Computed values

* Cu2HgGeSeS3 (Cm): r2SCANh computed bandgap energy 0.85 eV
* CdZn2O3 (Cc): B3LYP computed bandgap energy 2.01 eV
* columbite-type SnO2: HSE06 computed bandgap energy 3.22 eV [observed: SnO2 (Pbcn): band gap 3.74 eV (film, optical transmission)]
* Mg3HgTe4 (I-42m): DD-r2SCANH with spin-orbit coupling computed bandgap energy 2.49 eV
* ordered Al2CSe0.5S0.5 (I-4): HSE06 computed bandgap energy 2.28 eV
* rhombohedral Sb2Se3: r2SCAN+D4 computed bandgap energy 0.23 eV [observed: Sb2Se3 (orthorhombic, Pnma): band gap 1.2 eV]
* triclinic CaSi2O5: DD-RSH-CAM computed bandgap energy 8.97 eV
* Sr3MgGeN4 (Pnna): HSE06 computed bandgap energy 2.61 eV